Calculated properties

PET-OMAD-S (machine-learned potential) run on monoclinic GaAlSb2 (C2/m) finished: formation energy = 0.04 eV/atom
PET-OMAD-S (machine-learned potential) run on vacancy-ordered double perovskite Cs2SnCl6 (Fm-3m), at 0.5 GPa finished: volume = 29.6 Å³/atom; vs lab value: Cs2SnCl6 (Fm-3m) at ambient pressure: volume 30.97 Å³/atom (diffraction)
PBE+D3(BJ) run on hexagonal NbSeTe (P-6m2) (remark: without LO-TO splitting) finished: highest zone-center phonon frequency = 289 cm-1
MACE-MPA-0 (machine-learned potential) run on trigonal InScO3 (P3m1) finished: volume = 12.2 Å³/atom
DFT (PBE) run on tetragonal Cd3Hg3P4 (P-42m) finished: volume = 25.2 Å³/atom
HSE06 hybrid DFT run on cubic Pb2ZrSnO6 (Fm-3m) finished: computed band gap = 3.66 eV
SevenNet-0 (machine-learned potential) run on orthorhombic LiGaSSe (I212121) finished: formation energy = -0.97 eV/atom
DFT (PBEsol) run on orthorhombic Co4GeSi (Pmc21), ferromagnetic finished: net magnetic moment = 0.20 μB/atom
DFT (PBEsol) run on ZrSiO4 (P63mc), +2% biaxial strain in the (0001) plane finished: volume = 23.6 Å³/atom; vs lab value: unstrained ZrSiO4 (I41/amd): volume 10.95 Å³/atom (diffraction)
PET-OMAD-S (machine-learned potential) run on hexagonal barium disilicide (BaSi2) (P6/mmm) finished: shear modulus (Hill average) = 16.45 GPa, Young's modulus (Hill average) = 44.45 GPa, elastic constant C11 = 63.66 GPa, elastic constant C12 = 55.74 GPa, elastic constant C13 = 30.59 GPa, elastic constant C33 = 86.65 GPa
DFT (PBE) run on monoclinic Nb3Mo5N8 (Cm), +1.6% axial strain along [100] at fixed cross-section (remark: doubtful: the differences between the cells may be largely numerical noise or rounding) finished: density of states within about 0.4 eV of the Fermi level = 0.452 states/eV per atom
HSE06@PBE run on cerussite (PbCO3) (Pnma), -1% biaxial strain in the (001) plane finished: computed band gap = 4.80 eV; vs lab value: unstrained PbCO3 (Pnma): band gap 4.4 eV
RPBE run on tetragonal gallium antimonide (GaSb) (I-4m2), -2.25% uniaxial strain parallel to [110] finished: volume = 25.2 Å³/atom
GFN1-xTB (tight binding) run on ZrSi4C3Ge2 (P3m1) finished: volume = 15.7 Å³/atom
r2SCAN meta-GGA run on A7 antimony finished: density = 6.422 g/cm³, mean distance to the nearest neighbour = 2.928 Å, lattice constant a = 4.345 Å, lattice constant c = 11.55 Å, mean distance from the Sb site to its 6 nearest neighbours = 3.180 Å; vs lab value: density 6.68 g/cm³ (alpha (grey), rhombohedral, 298 K), a = 4.308, c = 11.274 Å
PBE+D3(BJ) run on rhombohedral LiZr4N4Cl4 (R-3m), -1.5% (0001) biaxial strain finished: energy relative to the unstrained cell = 6.455 meV/atom, mean in-plane stress, positive in tension = -4.139 GPa
HSE06@PBE run on SnGeO2 (Cmc21) finished: computed smallest direct gap = 2.910 eV
DFT (PBEsol) run on monoclinic NaLi2Bi3S6 (C2/m) (remark: doubtful) finished: hole mass (harmonic mean over directions) = 1.157 m_e
DFT (PBEsol) run on tetragonal Sr2ZnN2 (I4/mmm) (remark: without LO-TO splitting) finished: highest zone-center phonon frequency = 661 cm-1
r2SCAN meta-GGA run on Ge3N4 (P31c), -2.4% biaxial strain in the (0001) plane finished: volume = 12.0 Å³/atom
MS2 run on ceria (CeO2), +2% biaxial strain parallel to (111), zero out-of-plane strain (remark: doubtful) finished: hole mass (harmonic mean over directions) = 1.445 m_e
DFT (PBEsol) run on YAlN2 (R-3m) finished: elastic constant C13 = 96.98 GPa, elastic constant C33 = 412.6 GPa, elastic constant C44 = 114.1 GPa
MACE-MPA-0 (machine-learned potential) run on tetragonal Sc3In2N5 (I4/mmm) finished: bulk modulus = 170 GPa
Stillinger-Weber (force field) run on rhombohedral Zn5Se2Te3 (R3m) (remark: without LO-TO splitting) finished: highest zone-center phonon frequency = 312 cm-1
DFT (PBEsol) run on Ga2PAs (P-4m2), +0.5% biaxial strain in the (100) plane finished: volume = 21.5 Å³/atom
DFT (PBEsol) run on tetragonal CdHg5Sb4 (P-42m) finished: density = 8.652 g/cm³, mean distance to the nearest neighbour = 2.918 Å, lattice constant a = 6.753 Å, lattice constant c = 6.745 Å, mean distance from the Hg site to its first shell of neighbours = 3.054 Å
SCAN run on trigonal HfMoS2Te2 (P3m1) finished: density of states within about 0.2 eV of the Fermi level = 0.348 states/eV per atom
DFT-LDA run on delta2-molybdenum mononitride, -2% uniaxial strain parallel to [1-100] finished: density of states within about 0.2 eV of the Fermi level = 0.457 states/eV per atom, mean Fermi velocity = 7.108 10⁵ m/s, energy relative to the unstrained cell = 6.528 meV/atom, uniaxial stress, positive in tension = -10.83 GPa
DFT (PBE) run on Hf4ZnSi (I422), +2% uniaxial strain along [110], other dimensions held finished: density of states within about 0.2 eV of the Fermi level = 1.038 states/eV per atom, energy relative to the unstrained cell = 4.524 meV/atom, uniaxial stress, positive in tension = 3.821 GPa
PBE+D3(BJ) run on trigonal titanium disulfide (TiS2) (P-3m1), +1.2% (0001) biaxial strain finished: lowest optical phonon at the zone centre (negative if imaginary) = 154.6 cm⁻¹
WC run on Ti2MoNbRu4 (Pmmm), -3.6% biaxial strain in the (100) plane finished: density of states within about 0.2 eV of the Fermi level = 0.924 states/eV per atom
PET-MAD-S 1.6 (machine-learned potential) run on Zr3Si5Ge8 (Pmm2) finished: formation energy = 0.18 eV/atom